Q: What does GGA-PBE give for WAl2NbCo8 in P3m1?
A: The electronic density of states near the Fermi level (within about 0.4 eV) is 1.206 states/eV per atom, the spin polarization P close to the Fermi level is -11.40 % and the highest spin moment of any atom is 0.483 μB.

Task: estimate the DFT-LDA result for antimony arsenide (SbAs) in P2/m.
Answer: electronic density of states near the Fermi level (within about 0.4 eV) 0.198 states/eV per atom

Task: estimate the GGA-PBEsol result for bismuth-II (remark: doubtful).
Answer: electronic density of states near the Fermi level (within about 0.4 eV) 0.554 states/eV per atom and ΔE (vs. Pm-3m phase) -16.27 meV/atom

Task: estimate the r²SCAN result for B13C2 in R-3m.
Answer: electronic density of states near the Fermi level (within about 0.4 eV) 0.197 states/eV per atom

Q: What does rev-vdW-DF2 give for NbGe2Sb in P3m1?
A: The electronic density of states near the Fermi level (within about 0.4 eV) is 0.571 states/eV per atom.

Task: estimate the GGA-PBEsol result for C14 Laves phase TiFe2 in P6_3/mmc ((0001) biaxial strain, ε_∥ = -4.5%, ε_⊥ = 0).
Answer: electronic density of states near the Fermi level (within about 0.4 eV) 1.184 states/eV per atom, spin polarization P close to the Fermi level -2.40 %, highest spin moment of any atom 0.626 μB, energy relative to the unstrained structure 94.49 meV/atom and average in-plane stress (σ_xx + σ_yy)/2 (tensile > 0) -30.46 GPa
Experimentally, TiFe2 (P63/mmc) has an ordered moment of 1.4 μB (for Fe, the largest, on the 6h site, at 4 K).

Task: estimate the GGA-PBE result for TaNbW2Si8 in Cmm2 (Cmm2 site ordering, fraction of unlike pairs = 50%).
Answer: electronic density of states near the Fermi level (within about 0.4 eV) 0.246 states/eV per atom

Task: estimate the rev-vdW-DF2 result for La10Ge3Si3 in P-62m (lattice fixed to that of Y10Ge3Si3).
Answer: electronic density of states near the Fermi level (within about 0.4 eV) 0.919 states/eV per atom

Q: What does WC give for Hf3Ni2Si3 in Cmcm?
A: The electronic density of states near the Fermi level (within about 0.4 eV) is 0.503 states/eV per atom.

Q: What does AM05 give for NbWIr2O8 in Pm?
A: The electronic density of states near the Fermi level (within about 0.4 eV) is 0.407 states/eV per atom.

Task: estimate the r²SCAN+SOC result for Ti2Al3C4 in P63/mmc (on the lattice of Hf2Al3C4).
Answer: electronic density of states near the Fermi level (within about 0.4 eV) 0.173 states/eV per atom

Task: estimate the GGA-PBE result for CoZn5O6 in P3m1 ((0001)-plane biaxial strain: -1%) (remark: doubtful).
Answer: electronic density of states near the Fermi level (within about 0.4 eV) 0.108 states/eV per atom and spin polarization P close to the Fermi level -77.75 %

Q: What does DFT-LDA give for Nb2CN in P4/nmm (remark: doubtful)?
A: The electronic density of states near the Fermi level (within about 0.4 eV) is 0.459 states/eV per atom.

Task: estimate the GGA-PBEsol result for Ta5MoN6 in P-6m2 (-1.2% biaxial strain in the (0001) plane).
Answer: electronic density of states near the Fermi level (within about 0.4 eV) 0.180 states/eV per atom, energy relative to the unstrained structure 7.872 meV/atom and average in-plane stress (σ_xx + σ_yy)/2 (tensile > 0) -9.699 GPa

Q: What does GGA-PBE give for Cr3P in I-42m ((110)-plane biaxial strain: -3%)?
A: The electronic density of states near the Fermi level (within about 0.4 eV) is 0.975 states/eV per atom and the average in-plane stress (σ_xx + σ_yy)/2 (tensile > 0) is -15.96 GPa.

Task: estimate the DFT-LDA result for Ti2VSnSe8 in P-3m1 ((0001)-plane biaxial strain: -3.6%).
Answer: electronic density of states near the Fermi level (within about 0.4 eV) 0.447 states/eV per atom, spin polarization P close to the Fermi level 7.39 % and highest spin moment of any atom 0.620 μB

Task: estimate the GGA-PBEsol result for WMo2N3 in P6_3/mmc (pressurized to 5 GPa).
Answer: electronic density of states near the Fermi level (within about 0.4 eV) 0.444 states/eV per atom

Task: estimate the r²SCAN result for TaNb2C3 in P-6m2 ((0001)-plane biaxial strain: +2.4%).
Answer: electronic density of states near the Fermi level (within about 0.4 eV) 0.423 states/eV per atom

Q: What does r²SCAN give for TiNbN2 in C2/m?
A: The electronic density of states near the Fermi level (within about 0.4 eV) is 0.416 states/eV per atom.

Q: What does r²SCAN give for HfIr3Rh3As4 in Amm2 ((100)-plane biaxial strain: -1%)?
A: The electronic density of states near the Fermi level (within about 0.4 eV) is 0.470 states/eV per atom.

Task: estimate the GGA-PBEsol result for Pb3HfNb2O9 in Cmmm (-1% biaxial strain in the (001) plane).
Answer: electronic density of states near the Fermi level (within about 0.4 eV) 0.312 states/eV per atom, energy relative to the unstrained structure 3.518 meV/atom and average in-plane stress (σ_xx + σ_yy)/2 (tensile > 0) -4.103 GPa

Q: What does r²SCAN give for TiIr3O8 in P2/m (+1% uniaxial deformation along [001])?
A: The electronic density of states near the Fermi level (within about 0.4 eV) is 0.393 states/eV per atom.

Q: What does DFT-LDA give for CsS2O6 in Fd-3m?
A: The electronic density of states near the Fermi level (within about 0.4 eV) is 0.056 states/eV per atom.

Task: estimate the WC result for FeYAsS in P4/nmm (spins alternating (100) planes).
Answer: electronic density of states near the Fermi level (within about 0.4 eV) 0.736 states/eV per atom and highest spin moment of any atom 1.916 μB